DFT results

compound, space group, system, lab value, functional, remark, calculated band gap [eV]
wurtzite ZnTe, P63mc, "(11-20) surface, 8.7 Å film", "ZnTe (P63mc): optical gap = 3.13 eV (nanostructure, 1.5 nm, (11-20) face, UV-Vis absorption)", GGA-PBE, -, 2.02
GaIn₂As₃ (112̄0), #156, 4.3 Å thin film, -, HSE, -, 2.15
Sn₂CGe (112̄0), #156, 5.9 Å thin film, -, GGA-PBEsol, -, 0.00
HfSnO4, Cmmm, "(010) surface, 10.4 Å film", -, GGA-PBE, -, 1.22
Mo4S5Se3, Pm, -, -, PBE+D3(BJ), -, 0.62
Ge₂AsP, #8, "2D sheet, 2-layer", -, PBE0@PBE, -, 1.90
cubic perovskite ZrBaO₃, -, -, "band gap = 4.8 eV (cubic perovskite, powder, UV-visible spectroscopy)", MS2, -, 3.44
antifluorite Mg₂Ge, -, -, "band gap = 0.55 eV (polycrystal, thermal gap, extrapolated to 0 K)", PBE0, -, 1.21
GeAsSe, Pnna, "sheet, 3 layers", -, LDA, -, 1.57
SiO2, I-4, -, SiO2 (phase not stated): band gap = 8.8 eV (approximate value), GGA-PBE, -, 5.68
NbTaTiC₃, #107, -, -, r2SCAN+rVV10, -, 0.00
CaSrPBr (110), #123, 6.1 Å thin film, -, HSE, -, 1.73
Cu2Sb-type MnAlGe, P4/nmm, "(100) surface, 5.8 Å film", "bulk MnAlGe (P4/nmm): band gap = 0 eV (metallic, no gap)", r²SCAN, -, 0.00
TaK₃O₈, #121, -, -, GW (G0W0 from PBE), -, 6.26
ZnCdSn2O6, R3, -, -, PBE+U, -, 1.14
Zn₂YLaCs₂Te₆, #12, -, -, HSE06@PBE, -, 2.22
3R-GaSe, -, -, band gap = 2.1 eV (Photoluminescence), HSE06@PBE, -, 1.37
Al₂GaInO₆ (101̄0), #164, 8.2 Å thin film, -, HSE06@PBE, -, 3.32
3R-MoS₂, -, "2D sheet, thickness 1 layer", -, HSE06@PBE, "doubtful: the step to a band edge, which was taken from another method's bands, may not hold here", 2.33
In2GaAs2Sb, P3m1, "(11-20) surface, 8.8 Å film", -, GGA-PBE, -, 0.77
AlGa₂BP₄, #8, -, -, GGA-PBEsol, -, 0.80
SnGeSe₂, #26, "2D sheet, 2-layer", -, LDA, -, 0.73
SiS₂, #205, -, -, MS2, "doubtful: the cells may differ in a second way, such as a distortion that only some of them made, so their differences needn't come from the stated change", 0.00
GeSiO₄ (010), #7, 10.2 Å thin film, -, GGA-PBEsol, -, 3.57